First-principles data

TaW2SnSe3S5 in P3m1 | PBE+D3(BJ) | cell volume per atom 19.8 Å^3/atom
rhombohedral CsGeBr3, -1% biaxial strain in the (0001) plane | PET-OMAD-S (machine-learned potential) | cell volume per atom 33.1 Å^3/atom
Li1 Mo1 O5 P1 in Pnma, +1% biaxial strain in the (100) plane | SevenNet-0 (machine-learned potential) | cell volume per atom 11.9 Å^3/atom
O5 Sb1 Ta1 in I4mm, at 3 GPa | PBEsol | cell volume per atom 18.1 Å^3/atom
Be5 Cd3 Hg3 S12 Zn1 in P31m, -3% biaxial strain in the (0001) plane | MACE-MPA-0 (machine-learned potential) | cell volume per atom 19.7 Å^3/atom
Ga5 N6 Y1 in C2/m | PET-OMat-S (machine-learned potential) | cell volume per atom 10.7 Å^3/atom
Ga1 In1 Mg1 O4 in R3m, -3% biaxial strain in the (0001) plane | PBEsol | cell volume per atom 11.3 Å^3/atom
rhombohedral perovskite GaLaO3, +2.4% biaxial strain in the (0001) plane | PBE | cell volume per atom 12.6 Å^3/atom; vs experimental value: unstrained GaLaO3 (R-3c): volume = 11.91 Å³/atom (diffraction)
Pt4GeSi3 in Pm, -1.2% biaxial strain in the (100) plane | SevenNet-l3i5 (machine-learned potential) | cell volume per atom 15.7 Å^3/atom
ordered SrHf0.5Ti0.5N2 in C2/m | SevenNet-l3i5 (machine-learned potential) | cell volume per atom 13.9 Å^3/atom
ordered TiSn0.5Si0.5O4 in Pmmm | SevenNet-0 (machine-learned potential) | cell volume per atom 10.6 Å^3/atom
Co4 F3 Li3 O4 in I4/mmm, -2% biaxial strain in the (001) plane | PET-OMat-S (machine-learned potential) | cell volume per atom 9.2 Å^3/atom
ordered Sc0.5In0.5N in R-3m, +1% biaxial strain in the (0001) plane | PBEsol | cell volume per atom 12.1 Å^3/atom
cubic PbTiO3 in Pm-3m, at 3 GPa | RPBE | cell volume per atom 12.6 Å^3/atom; vs experimental value: PbTiO3 (P4mm) at ambient pressure: volume = 12.63 Å³/atom (diffraction)
Al2 Li1 Ni1 in Fm-3m | optB88-vdW | cell volume per atom 12.7 Å^3/atom
NbTa3Si4 in Pmmm | PBEsol | cell volume per atom 15.5 Å^3/atom